LDA predicts that Cs2K2ZnBi2 [R-3m] has a calculated smallest direct gap of 0.850 eV.

PBE0-1/3 predicts that VCoGe [F-43m] has a calculated smallest direct gap of 3.221 eV.

B1WC predicts that CsLiZnO2 [P3m1, no. 156] has a calculated smallest direct gap of 3.252 eV.

HSE06 predicts that orthorhombic bismuth vanadate has a calculated smallest direct gap of 3.746 eV.

M06-HF gives Mg4Zn2S4TeSe [Cm, no. 8] (+3% shear strain between [001] and [010]) a calculated smallest direct gap of 7.846 eV.

optB88-vdW predicts that strontium peroxide (SrO2) [Immm, no. 71] (on the lattice of CaO2) has a calculated smallest direct gap of 2.076 eV.

HSE06 predicts that OsGa3 [P42/mnm, no. 136] has a calculated smallest direct gap of 1.514 eV.

r2SCAN50 gives stibnite antimony trisulfide (+4.5% biaxial strain in the (001) plane) (remark: doubtful: the step to a band edge, which was taken from another method's bands, may not hold here) a calculated smallest direct gap of 3.660 eV. Measurements on unstrained Sb2S3 (Pnma) find a smallest direct gap of 1.72 eV (single crystal, direct, optical absorption).

HSE06 gives CaBi2ZrO6 [R3, no. 146] (at 3 GPa) a calculated smallest direct gap of 4.379 eV.

HSE06 predicts that cinnabar-type cadmium telluride [P3121, no. 152] has a calculated smallest direct gap of 0.948 eV. In experiments on CdTe (F-43m), the band gap is 1.44 eV (298 K).

HSE06 gives CaMg2NSb [P4/mmm, no. 123] a calculated smallest direct gap of 0.675 eV and a median energy of the optical transitions of 4.173 eV.

HSE06 predicts that KLi2P [R3m, no. 160] has a calculated smallest direct gap of 1.086 eV.

DD-PBE0 gives sodium antimonite (NaSbO2) [C2/c, no. 15] a calculated smallest direct gap of 2.841 eV.

HSE06 gives ordered Sn0.5Ge0.5Se2 [C2, no. 5] a calculated smallest direct gap of 2.463 eV.

HSE03+SOC gives KLu2NbO6 [R3, no. 146] a calculated smallest direct gap of 5.051 eV, a shear modulus (Hill average) of 55.78 GPa, a Young's modulus (Hill average) of 145.6 GPa, an elastic constant C11 of 228.9 GPa, an elastic constant C12 of 110.9 GPa and an elastic constant C13 of 69.87 GPa.

revPBE0 predicts that ScGaAlN3 [Imm2, no. 44] (+1.5% uniaxial strain along [010], other dimensions held) has a calculated smallest direct gap of 4.136 eV.

HSE06 predicts that In3Ga3Al2P8 [R3m] has a calculated smallest direct gap of 1.781 eV.

SG4 gives ordered Li0.5Na0.5NbO3 [Pmm2, no. 25] a calculated smallest direct gap of 1.988 eV.

PBEsol predicts that ordered Na0.5Li0.5AuPbTe2 [P2, no. 3] (-3% uniaxial strain along [100], other dimensions held) has a calculated smallest direct gap of 1.134 eV.

DD-RSH-CAM gives ordered Rb2Se0.5Te0.5 [R-3m, no. 166] (-2.4% biaxial strain in the (11-20) plane) a calculated smallest direct gap of 3.880 eV.

HSE06 gives FrCsPb2F6 [Fm-3m] (-2.4% biaxial strain in the (111) plane) a calculated smallest direct gap of 3.752 eV, an energy relative to the unstrained cell of 4.261 meV/atom and a mean in-plane stress, positive in tension of -1.218 GPa.

AM05 gives BaCdOS [P63mc, no. 186] a calculated smallest direct gap of 1.929 eV.

r²SCAN gives Li2BeSnS4 [I-4, no. 82] a calculated smallest direct gap of 3.035 eV.

PBE0 predicts that gallium(III) selenide (Ga2Se3) [Pnma, no. 62] has a calculated smallest direct gap of 2.788 eV. Measurements on Ga2Se3 (α, sphalerite, F-43m) find a smallest direct gap of 2.1 eV.

PBE0 predicts that calcium metaplumbate (CaPbO3) [R-3, no. 148] (on the lattice of CaSnO3) has a calculated smallest direct gap of 4.413 eV.

rMGGAC gives Cs2H2SSe [Pm, no. 6] a calculated smallest direct gap of 4.022 eV.

PBEsol predicts that AlN [R3m] (at 7.5 GPa) has a calculated smallest direct gap of 4.389 eV. Experimentally, AlN (F-43m) has a smallest direct gap of 5.93 eV (film, spectroscopic ellipsometry).

GLLB-SC gives ringwoodite (magnesium orthosilicate) (-1.5% uniaxial strain along [111]) a calculated smallest direct gap of 8.869 eV. Experimentally, unstrained Mg2SiO4 (Pnma) has an optical gap of 8.4 eV (optical absorption and reflectivity).

rVV10 predicts that PdSe2Br6 [P-1, no. 2] (at 4 GPa) has a calculated smallest direct gap of 0.848 eV.

HSE06 predicts that Na6OS2 [P-3m1] has a calculated smallest direct gap of 2.977 eV, a hole mass (harmonic mean over directions) of 0.873 m_e, a shear modulus (Hill average) of 23.04 GPa, a Young's modulus (Hill average) of 56.69 GPa, an elastic constant C11 of 62.38 GPa and an elastic constant C12 of 16.05 GPa.

HSE06 gives ordered In0.6Al0.4P0.2Sb0.8 [R3m, no. 160] (+3% biaxial strain in the (0001) plane, other dimensions held) a calculated smallest direct gap of 0.162 eV.

TASK predicts that SnSSe [I212121, no. 24] (on the lattice of GeSSe) has a calculated smallest direct gap of 2.489 eV.